First-principles data

| formula | space group | system | theory | remark | result | experimental value |
|---|---|---|---|---|---|---|
| Pb2S3 | R-3m | - | SCAN+rVV10 | - | D(E) averaged from about 0.2 eV below to about 0.2 eV above EF 0.472 states/eV per atom | - |
| YRhNiB2C | I-4m2 | - | DFT-r2SCAN | - | intrinsic resistivity at 300 K 14 μΩ-cm | - |
| Mo2WSe6 | Cm | at 1 GPa | r2SCAN+D3(BJ) | - | minimum optical phonon frequency ω_min at the Γ point (imaginary modes negative) 117.7 cm^-1 | - |
| AuSiAs | R3m | - | PBEsol+D3 | - | mh* (harmonic average over directions) 0.249 m_e | - |
| Fr2Rb2Cu3AgTe4 | Cm | - | DFT-HSE06 | - | calculated band gap Eg 1.2 eV | - |
| Y3GeTe2 | P-3m1 | - | PET-OMAD-S (machine-learned potential) | - | G_Hill 34.73 GPa; polycrystalline Young's modulus (Hill) 88.26 GPa; elastic modulus C11 109.4 GPa; elastic modulus C12 31.58 GPa; elastic modulus C13 51.46 GPa; elastic modulus C33 89.35 GPa | - |
| Pb4CdSTe4 | R-3m | at 8 GPa | DFT (LDA) | - | minimum optical phonon frequency ω_min at the Γ point (imaginary modes negative) 43.67 cm^-1 | - |
| rhombohedral BaBiO3 | R-3 | - | HISS | - | volume 16 Å3/atom | volume = 16.58 Å³/atom (diffraction) |
| BaRh2Cd | R-3m | - | DFT-PBEsol | doubtful | mean magnitude of the group velocity on the Fermi surface 2.471 10⁵ m/s | - |
| SrCa3Cu | Pm-3m | in the SrCa3Pt lattice | DFT-r2SCAN | doubtful | D(E) averaged from about 0.2 eV below to about 0.2 eV above EF 1.065 states/eV per atom | - |
| Ta2O5 | Cmmm | starting from the P2/m structure | r2SCAN0 | doubtful: it includes the strain energy of another functional's geometry | energy relative to the Cmmm phase 0.01 meV atom⁻¹ | - |
| ThSi2-type YSi2 | I41/amd | - | DFT-PBEsol | - | lattice constant a 3.916 Å; lattice parameter c 14.64 Å; density ρ 4.292 g cm⁻³; mean nearest-neighbor separation 2.562 Å | a = 4.04, c = 13.42 Å (alpha-ThSi2 type), density = 4.39 g/cm³ (tetragonal, theoretical density) |
| AgLaCu | P4/nmm | - | DFT-HSE06 | - | bulk modulus B0 53 GPa | - |
| Al5N2As3 | R3m | in the Ga5N2As3 lattice | DFT-r2SCAN | - | minimum optical phonon frequency ω_min at the Γ point (imaginary modes negative) 60.70 cm^-1 | - |
| RbCu4S3 | P4/mmm | - | WC | - | D(E) averaged from about 0.2 eV below to about 0.2 eV above EF 0.501 states/eV per atom | - |
| Zr3Ti3Ge2Sb | P-62m | - | DFT-PBEsol | - | ΔEf -0.8 eV/atom | - |